Calculated properties

## high-temperature V3O5 (C2/c)
r²SCAN results
max. atomic moment: 1.43 μ_B
μ_0M_s: 0.72 T
magnitude of the spin polarisation of the Fermi-level density of states: 100 %
experiment: V3O5 (P2/c): ordered moment = 0.67 μB (for V, 1.5 K, neutron powder diffraction)

## CoFe2(021) surface (Cmcm)
r²SCAN results
work function Φ: 3.92 eV

## 2H-MoS2 (P63/mmc), Zn in an interstitial position
the study of a defect in HSE06 (with r2SCAN+rVV10's lattice and size correction) results
donor level below the CBM (HSE06): 0.52 eV
deepest defect level from the nearest band edge (HSE06): 0.61 eV

## ScCrC2 (Pnma)
r²SCAN results
cell volume per atom: 10.3 Å³ per atom

## PbGeF6 (P21/c), no spin
PBE0 results
calculated band gap: 7.69 eV

## Zn2Cd2Te3Se (C2), C in an interstitial position
r2SCAN+rVV10 results
relaxation volume Ω_rel of an interstitial carbon atom: 7.0 Å³
M_tot(host cell + one C atom) − M_tot(host cell): 0.00 μ_B

## Ni3B(121) surface (Pnma), no spin
GGA-PBEsol results
surface energy σ: 2.76 J m-2

## LiV72Ge23N24 (Fmm2)
r²SCAN results
density: 6.68 g/cm^3
E_compound − E_competing phases: 27 meV per atom
cohesive energy of the solid: 5.31 eV atom⁻¹
DOS(E_F): 0.61 per eV per atom

## TiSc7B16 (P6/mmm), dilute Ti impurity
r²SCAN results
dopant solution energy: -3.03 eV
dopant solution energy at the solubility limit: 0.27 eV
change in supercell volume induced by a single dopant atom: -4.8 Å³

## Au4Cu(0001) surface (R-3m)
r²SCAN results
surface energy σ: 0.77 J m-2
experiment: Cu0.2Au0.8 (alloy): mean surface energy = 1.14 J/m² (1123 K)

## B2 RhGa (Pm-3m), (210) surface
r2SCAN+rVV10 results
surface energy σ: 1.86 J m-2

## Hf3SnO8 (P1), (110) surface, on: cation
r²SCAN results
remark: with the NH3 split
NH3 adsorption energy at a metal or metalloid cation site: -1.77 eV

## Pd3Fe2 (Cmcm), neutral Fe-site vacancy
r²SCAN results
change in net magnetic moment per vacancy: -3.28 μ_B

## GaZn2CuTe4 (I-42m)
r²SCAN results
formation energy: -0.45 eV atom⁻¹

## PtSr8Si2O14 (C2)
HSE results
remark: or more
HSE06 electron effective mass along the heaviest direction: 50 m0

## MnBa3O5 (I4/mcm)
r2SCAN+U results
density: 5.83 g/cm^3
E_compound − E_competing phases: 52 meV per atom

## InTa3(211) surface (Pm-3n)
r²SCAN results
surface energy σ: 2.01 J m-2

## LuPO4 (I41/a)
HSE results
total magnetic moment per atom: 0.00 μ_B/atom

## AlGa2AsTe3 (P1)
r²SCAN results
bulk modulus K: 38 GPa

## Cr2Al3Y3O12 (Ia-3d)
r²SCAN results
cell volume per atom: 11.2 Å³ per atom

## CdI2-type SiS2 (P-3m1), Cu in an interstitial position
a hydrogen-like model (on r2SCAN+rVV10's band mass) results
remark: a hydrogen-like estimate
donor ionization energy: 0.06 eV

## ScHf4N5 (R-3m), interstitial S
r²SCAN results
M_tot(host cell + one S atom) − M_tot(host cell): 0.00 μ_B

## CdCo4(121) surface (I4/m)
r²SCAN results
r2SCAN molecular adsorption energy of H2O: -0.52 eV

## RuLa2LiO6 (P21/c)
r²SCAN results
density: 6.51 g/cm^3
E_compound − E_competing phases: -50 meV per atom
cohesive energy of the solid: 5.99 eV atom⁻¹